Zn4SeS3 [P-43m, cubic]
functional: Stillinger-Weber (force field)
isotropic shear modulus μ (Hill approximation): 31.70 GPa
isotropic Young's modulus in the Voigt–Reuss–Hill (VRH) scheme: 83.96 GPa
elastic constant C11: 113.5 GPa
elastic constant C12: 62.85 GPa
elastic constant C44: 36.80 GPa
ν_VRH: 0.325

In3AsSb2 [Imm2, orthorhombic]
functional: revPBE
isotropic shear modulus μ (Hill approximation): 20.72 GPa
isotropic Young's modulus in the Voigt–Reuss–Hill (VRH) scheme: 52.54 GPa
ν_VRH: 0.268
empirically estimated Vickers hardness: 3.128 GPa
polycrystalline longitudinal elastic wave velocity v_l: 3.543 km s⁻¹
v_t (polycrystal): 1.995 km s⁻¹

yttrium monobromide [P-3m1, trigonal]
functional: rVV10
remark: doubtful: the cell is unstable against strain in DFT
isotropic shear modulus μ (Hill approximation): 9.75 GPa
isotropic Young's modulus in the Voigt–Reuss–Hill (VRH) scheme: 26.32 GPa
elastic constant C11: 54.57 GPa
elastic constant C12: 33.02 GPa
elastic constant C13: 12.12 GPa
elastic constant C33: 45.80 GPa

ZrMoS4 [P-6m2, hexagonal]
functional: GFN1-xTB (tight binding)
remark: doubtful: it relaxed to a cell whose proportions differ from the given one's by over 8%
isotropic shear modulus μ (Hill approximation): 20.30 GPa
isotropic Young's modulus in the Voigt–Reuss–Hill (VRH) scheme: 54.04 GPa
elastic constant C11: 128.2 GPa
elastic constant C12: 54.90 GPa
elastic constant C13: 17.01 GPa

Ga5AlBi6 [Cm, monoclinic]
functional: PET-OMat-S (machine-learned potential)
isotropic shear modulus μ (Hill approximation): 19.07 GPa
isotropic Young's modulus in the Voigt–Reuss–Hill (VRH) scheme: 48.62 GPa
ν_VRH: 0.275
polycrystalline longitudinal elastic wave velocity v_l: 3.039 km s⁻¹
v_t (polycrystal): 1.693 km s⁻¹
Debye temperature from elastic wave velocities: 173.4 K

YVAl6 [Cmcm], Amm2 order with 100% unlike pairs
functional: PET-OMAD-S (machine-learned potential)
isotropic shear modulus μ (Hill approximation): 62.00 GPa
isotropic Young's modulus in the Voigt–Reuss–Hill (VRH) scheme: 151.2 GPa
highest Γ-point phonon frequency of the simulation cell: 369.4 cm^-1
relative energy vs. I4mm ordering: 68.34 meV per atom
ν_VRH: 0.220
polycrystalline longitudinal elastic wave velocity v_l: 6.776 km s⁻¹

ilmenite magnesium metastannate
functional: PBE+D3(BJ)
isotropic shear modulus μ (Hill approximation): 76.51 GPa
isotropic Young's modulus in the Voigt–Reuss–Hill (VRH) scheme: 193.9 GPa
elastic constant C11: 272.2 GPa
elastic constant C12: 109.9 GPa
elastic constant C13: 71.79 GPa

InTe [Pnnm]
functional: DFT (LDA)
remark: doubtful
isotropic shear modulus μ (Hill approximation): 16.21 GPa
isotropic Young's modulus in the Voigt–Reuss–Hill (VRH) scheme: 41.68 GPa
ν_VRH: 0.285
polycrystalline longitudinal elastic wave velocity v_l: 2.812 km s⁻¹
v_t (polycrystal): 1.541 km s⁻¹
Debye temperature from elastic wave velocities: 165.6 K
experiment: InTe (I4/mcm): Debye temperature = 169 K (single crystal, calorimetric, T^3 term of the specific heat)

Al4TeSe2S [P3m1]
functional: MACE-MPA-0+D3(BJ) (machine-learned potential)
isotropic shear modulus μ (Hill approximation): 14.76 GPa
isotropic Young's modulus in the Voigt–Reuss–Hill (VRH) scheme: 37.69 GPa
elastic constant C11: 61.12 GPa
elastic constant C12: 20.60 GPa
elastic constant C13: 14.70 GPa
elastic constant C33: 38.77 GPa

Hf2MoCN2 [P3m1, trigonal]
functional: PET-MAD-S 1.6 (machine-learned potential)
isotropic shear modulus μ (Hill approximation): 117.5 GPa
isotropic Young's modulus in the Voigt–Reuss–Hill (VRH) scheme: 300.9 GPa
elastic constant C11: 394.6 GPa
elastic constant C12: 156.4 GPa
elastic constant C13: 147.7 GPa
elastic constant C33: 359.3 GPa

Hf2Nb2TaC5 [R3m, rhombohedral]
functional: SevenNet-l3i5 (machine-learned potential)
isotropic shear modulus μ (Hill approximation): 164.9 GPa
isotropic Young's modulus in the Voigt–Reuss–Hill (VRH) scheme: 412.9 GPa
elastic constant C11: 482.3 GPa
elastic constant C12: 158.7 GPa
elastic constant C13: 184.6 GPa
elastic constant C33: 478.1 GPa

La6ZnInC2 [P4/mmm, tetragonal]
functional: SevenNet-0 (machine-learned potential)
isotropic shear modulus μ (Hill approximation): 16.35 GPa
isotropic Young's modulus in the Voigt–Reuss–Hill (VRH) scheme: 44.31 GPa
elastic constant C11: 89.15 GPa
elastic constant C12: 33.30 GPa
elastic constant C13: 31.42 GPa
elastic constant C33: 88.35 GPa

CdSc2SnO6 [P-6m2, hexagonal]
functional: MACE-MPA-0 (machine-learned potential)
isotropic shear modulus μ (Hill approximation): 20.03 GPa
isotropic Young's modulus in the Voigt–Reuss–Hill (VRH) scheme: 56.69 GPa
elastic constant C11: 200.4 GPa
elastic constant C12: 186.7 GPa
elastic constant C13: 79.43 GPa
elastic constant C33: 91.98 GPa

LaAl6 [P4/nbm, tetragonal]
functional: MACE-MPA-0 (machine-learned potential)
isotropic shear modulus μ (Hill approximation): 23.64 GPa
isotropic Young's modulus in the Voigt–Reuss–Hill (VRH) scheme: 64.24 GPa
elastic constant C11: 123.5 GPa
elastic constant C12: 35.18 GPa
elastic constant C13: 53.79 GPa
elastic constant C33: 163.0 GPa

Ga3PAs2 [I-4m2, tetragonal]
functional: PET-OMAD-S (machine-learned potential)
isotropic shear modulus μ (Hill approximation): 38.46 GPa
isotropic Young's modulus in the Voigt–Reuss–Hill (VRH) scheme: 97.17 GPa
elastic constant C11: 128.7 GPa
elastic constant C12: 25.99 GPa
elastic constant C13: 51.01 GPa
elastic constant C33: 102.2 GPa

Y2PF3 [Cmmm]
functional: PET-MAD-S 1.6 (machine-learned potential)
isotropic shear modulus μ (Hill approximation): 27.05 GPa
isotropic Young's modulus in the Voigt–Reuss–Hill (VRH) scheme: 71.09 GPa
ν_VRH: 0.314
polycrystalline longitudinal elastic wave velocity v_l: 5.707 km s⁻¹
v_t (polycrystal): 2.972 km s⁻¹
Debye temperature from elastic wave velocities: 343.1 K

Zn2CdHgS4 [P-42m, tetragonal]
functional: Stillinger-Weber (force field)
isotropic shear modulus μ (Hill approximation): 27.60 GPa
isotropic Young's modulus in the Voigt–Reuss–Hill (VRH) scheme: 73.83 GPa
elastic constant C11: 110.4 GPa
elastic constant C12: 67.54 GPa
elastic constant C13: 56.46 GPa
elastic constant C33: 101.9 GPa

MgOsO3 [R-3, rhombohedral]
functional: PET-OMat-S (machine-learned potential)
isotropic shear modulus μ (Hill approximation): 62.11 GPa
isotropic Young's modulus in the Voigt–Reuss–Hill (VRH) scheme: 166.6 GPa
elastic constant C11: 234.8 GPa
elastic constant C12: 157.0 GPa
elastic constant C13: 127.2 GPa
elastic constant C33: 284.4 GPa

NaSb [P21/c]
functional: DFT-PBEsol
isotropic shear modulus μ (Hill approximation): 8.55 GPa
isotropic Young's modulus in the Voigt–Reuss–Hill (VRH) scheme: 22.76 GPa

YAl4N5 [Immm, orthorhombic]
functional: PET-OMAD-S (machine-learned potential)
isotropic shear modulus μ (Hill approximation): 125.2 GPa
isotropic Young's modulus in the Voigt–Reuss–Hill (VRH) scheme: 315.3 GPa

zincblende magnesium selenide
functional: vdW-DF-cx
isotropic shear modulus μ (Hill approximation): 15.36 GPa
isotropic Young's modulus in the Voigt–Reuss–Hill (VRH) scheme: 41.38 GPa
energy difference ΔE with respect to the wurtzite phase: 5.49 meV per atom
ν_VRH: 0.347
polycrystalline longitudinal elastic wave velocity v_l: 4.552 km s⁻¹

CsRbF2 [P4/mmm]
functional: SevenNet-l3i5+D3(BJ) (machine-learned potential)
isotropic shear modulus μ (Hill approximation): 9.16 GPa
isotropic Young's modulus in the Voigt–Reuss–Hill (VRH) scheme: 24.85 GPa
elastic constant C11: 42.17 GPa
elastic constant C12: 36.49 GPa
elastic constant C13: 7.20 GPa
elastic constant C33: 73.75 GPa

GaInAsSb [R3m, rhombohedral]
functional: DFT-PBE
isotropic shear modulus μ (Hill approximation): 26.64 GPa
isotropic Young's modulus in the Voigt–Reuss–Hill (VRH) scheme: 67.08 GPa
elastic constant C11: 86.65 GPa
elastic constant C12: 29.21 GPa
elastic constant C13: 22.98 GPa
elastic constant C33: 94.19 GPa

SiSn [F-43m]
functional: GFN1-xTB (tight binding)
isotropic shear modulus μ (Hill approximation): 24.07 GPa
isotropic Young's modulus in the Voigt–Reuss–Hill (VRH) scheme: 64.14 GPa
elastic constant C11: 85.49 GPa
elastic constant C12: 52.86 GPa
elastic constant C44: 31.24 GPa
ν_VRH: 0.332

Ga2AsBi [P-4m2, tetragonal]
functional: PBE+D3(BJ)
remark: doubtful: the cell is unstable against strain in DFT
isotropic shear modulus μ (Hill approximation): 24.54 GPa
isotropic Young's modulus in the Voigt–Reuss–Hill (VRH) scheme: 63.34 GPa
elastic constant C11: 85.83 GPa
elastic constant C12: 28.35 GPa
elastic constant C13: 36.81 GPa
elastic constant C33: 78.29 GPa

InScO3 [R32, rhombohedral]
functional: MACE-MPA-0 (machine-learned potential)
isotropic shear modulus μ (Hill approximation): 68.53 GPa
isotropic Young's modulus in the Voigt–Reuss–Hill (VRH) scheme: 179.9 GPa
elastic constant C11: 270.1 GPa
elastic constant C12: 133.6 GPa
elastic constant C13: 104.8 GPa
elastic constant C33: 226.3 GPa

SrAlGeH [P3m1, trigonal]
functional: DFT-r2SCAN
isotropic shear modulus μ (Hill approximation): 43.51 GPa
isotropic Young's modulus in the Voigt–Reuss–Hill (VRH) scheme: 102.8 GPa
elastic constant C11: 144.2 GPa
elastic constant C12: 36.50 GPa
elastic constant C13: 20.81 GPa

InAuSb2 [R3m, rhombohedral]
functional: PET-MAD-S 1.6 (machine-learned potential)
isotropic shear modulus μ (Hill approximation): 7.64 GPa
isotropic Young's modulus in the Voigt–Reuss–Hill (VRH) scheme: 21.85 GPa
elastic constant C11: 62.30 GPa
elastic constant C12: 44.26 GPa
elastic constant C13: 46.64 GPa
elastic constant C33: 66.18 GPa

fluorite-type tin dioxide, fixed ZrO2 cell
functional: DFT-r2SCAN
isotropic shear modulus μ (Hill approximation): 64.07 GPa
isotropic Young's modulus in the Voigt–Reuss–Hill (VRH) scheme: 175.0 GPa
elastic constant C11: 538.6 GPa
elastic constant C12: 56.46 GPa
elastic constant C44: 14.39 GPa
experiment: unstrained SnO2 (P42/mnm): shear modulus = 98 GPa (polycrystal, ultrasonic), Young's modulus = 233 GPa

Ga2AlP3 [P3m1, trigonal]
functional: SevenNet-0 (machine-learned potential)
isotropic shear modulus μ (Hill approximation): 28.54 GPa
isotropic Young's modulus in the Voigt–Reuss–Hill (VRH) scheme: 75.97 GPa
elastic constant C11: 117.1 GPa
elastic constant C12: 56.40 GPa
elastic constant C13: 51.53 GPa
elastic constant C33: 120.7 GPa

Co2PtSi6 [P-3m1]
functional: PET-OMat-S (machine-learned potential)
isotropic shear modulus μ (Hill approximation): 50.32 GPa
isotropic Young's modulus in the Voigt–Reuss–Hill (VRH) scheme: 135.4 GPa
elastic constant C11: 213.8 GPa
elastic constant C12: 97.73 GPa
elastic constant C13: 121.3 GPa
elastic constant C33: 206.1 GPa

La2AsO2 [I4/mmm, tetragonal]
functional: SevenNet-l3i5 (machine-learned potential)
isotropic shear modulus μ (Hill approximation): 27.65 GPa
isotropic Young's modulus in the Voigt–Reuss–Hill (VRH) scheme: 70.86 GPa
elastic constant C11: 105.2 GPa
elastic constant C12: 58.66 GPa
elastic constant C13: 18.68 GPa
elastic constant C33: 93.32 GPa